Simulation summary

TiGe in No. 65 was studied in HSE06, where its volume equals 15.9 Å³ per atom.
Y2CoWO6 in No. 148 (in the ferromagnetic phase) was studied in r2SCAN, where its lattice constant a equals 5.684 Å, its lattice constant c equals 12.43 Å, its density equals 7.399 g/cm³ and its mean distance to the nearest neighbour equals 2.038 Å.
Within r2SCAN+rVV10, Fe2Ni9Si in No. 123 is found to have an energy of formation of -0.22 eV per atom.
Al5P2As3 in Imm2 was studied in r2SCAN, where its density equals 3.201 g/cm³, its mean distance to the nearest neighbour equals 2.402 Å, its lattice constant a equals 3.955 Å, its lattice constant b equals 19.79 Å, its lattice constant c equals 5.590 Å and its mean distance from the As site to its 4 nearest neighbours equals 2.447 Å.
Sr3Lu2O5Te in No. 123 was studied in HSE06, where its energy of formation equals -2.99 eV per atom.
Within r2SCAN, Th3P4-type La3Te4 (uniaxial [110] strain of -2%) is found to have a volume of 32.5 Å³ per atom. Measurements on unstrained La3Te4 (I-43d) find a volume of 31.79 Å³/atom (diffraction).
Mg4TaNbO9 in No. 158 was studied in HSE06, where its computed band gap equals 5.49 eV.
Within r2SCAN, Cs2PbO2 in No. 2 is found to have a volume of 29.0 Å³ per atom.
IrGa2Al6 in No. 189 was studied in MGGAC, where its density of states within about 0.2 eV of the Fermi level equals 0.263 states/eV per atom.
InGeP in No. 156 was studied in r2SCAN+D3(BJ), where its computed band gap equals 0.38 eV.
NbV3O10 in No. 1 (pressurized to 3 GPa) was studied in r2SCAN, where its computed band gap equals 1.67 eV.
Within LDA, AgZn5 in No. 189 is found to have an energy of formation of -0.07 eV per atom.
Ru4NiAl5 in No. 12 (uniaxial [010] strain of -3%) was studied in r2SCAN, where its lattice constant a equals 12.69 Å, its lattice constant b equals 4.062 Å, its lattice constant c equals 5.161 Å, its density equals 7.763 g/cm³, its mean distance to the nearest neighbour equals 2.514 Å and its shortest distance from Al to its first shell of neighbours equals 2.493 Å.
Au2WS4 in No. 121 was studied in r2SCAN+rVV10, where its mean electron mass equals 0.46 electron masses.
ordered TiFeCoAl0.5Ga0.5 in No. 115 was studied in r2SCAN, where its volume equals 11.9 Å³ per atom.
Within r2SCAN, Sr3SiO in Pnma (+1.2% biaxial strain in the (001) plane) is found to have a hole mass (harmonic mean over directions) of 0.247 m_e, an energy relative to the unstrained cell of 2.032 meV/atom and a mean in-plane stress, positive in tension of 1.103 GPa.